Computed values

Task: estimate the GGA-PBEsol result for tetragonal CaCu₂O₄Si (space group I4̄2m).
Answer: calculated smallest direct gap 0.546 eV

Q: What does PBE0 give for monoclinic AgSScSe (space group Cm) ((010) biaxial strain, ε_∥ = -3%, ε_⊥ = 0)?
A: The calculated smallest direct gap is 2.874 eV.

Task: estimate the HSE result for BaSr3Ag4Sb4 (space group C2/m).
Answer: calculated smallest direct gap 0.691 eV and harmonic average of the effective mass of holes over crystal directions 0.096 mₑ

Q: What does M06-2X give for rhombohedral gallium aluminum oxide (GaAlO₃) (space group R3m) (under 2 GPa pressure)?
A: The calculated smallest direct gap is 8.134 eV.
Measurements on GaAlO3 (alloy, R-3c) find a band gap of 6.45 eV (film, XPS energy-loss onset).

Q: What does r²SCAN give for orthorhombic PSbZn (space group I2₁2₁2₁) (at the lattice parameters of ZnAsP)?
A: The calculated smallest direct gap is 0.973 eV.

Q: What does HSE give for tetragonal ordered Mg₀.₂₅Cd₀.₂₅Zn₀.₅S (space group P4̄2m) (ε_biax = +1% in the (001) plane)?
A: The calculated smallest direct gap is 3.090 eV, the strain energy is 0.955 meV per atom and the avg. in-plane stress (+ = tension) is 0.690 GPa.

Q: What does DD-r2SCANH give for BaCu2HfS4 (space group I222) (on the lattice of BaCu2HfSe4)?
A: The calculated smallest direct gap is 3.334 eV.

Q: What does r²SCAN give for tetragonal Cu₂KSbSe₄ (space group I4̄2m)?
A: The calculated smallest direct gap is 0.764 eV.